Simulation summary

Task: estimate the DFT-HSE06 result for MgLa$_2$Li$_3$Al$_4$ (P-4m2, no. 115).
Answer: volume per atom 22.3 Å³/atom

Task: estimate the SevenNet-0 (machine-learned potential) result for In3AlP2Sb2 (Cm).
Answer: volume per atom 29.5 Å³/atom

Q: What does Stillinger-Weber (force field) give for Hg3Zn2S5 (R3m)?
A: The volume per atom is 22.9 Å³/atom.

In experiments on Ni2CuSn (Fm-3m), the volume is 13.05 Å³/atom (diffraction).
Q: What does DFT-PBEsol give for Ni2CuSn (Fm-3m)?
A: The volume per atom is 12.8 Å³/atom.

Task: estimate the DFT-PBEsol result for Na$_3$K$_3$Zn$_2$NiO$_6$ (P31m, no. 157).
Answer: volume per atom 19.8 Å³/atom

Q: What does PET-OMat-S (machine-learned potential) give for TaMn2Ga (P4/mmm)?
A: The volume per atom is 13.6 Å³/atom.

Task: estimate the DFT-PBEsol result for CuAg4 (Immm).
Answer: volume per atom 15.7 Å³/atom

Task: estimate the SevenNet-0 (machine-learned potential) result for BaPdMnGa (R3m).
Answer: volume per atom 25.0 Å³/atom

In the lab, Ta (Im-3m) shows a volume of 18.06 Å³/atom (diffraction).
Task: estimate the BEEF-vdW result for alpha-Ta.
Answer: volume per atom 18.4 Å³/atom

Task: estimate the rVV10 result for C4H6O2Te2 (P-1).
Answer: volume per atom 13.0 Å³/atom

Task: estimate the AM05+U result for Li$_2$SrCrO$_4$ (I-42m, no. 121).
Answer: volume per atom 11.9 Å³/atom

Task: estimate the DFT-PBEsol result for Fe$_2$Ru$_9$Zn (P4/mmm, no. 123).
Answer: volume per atom 12.9 Å³/atom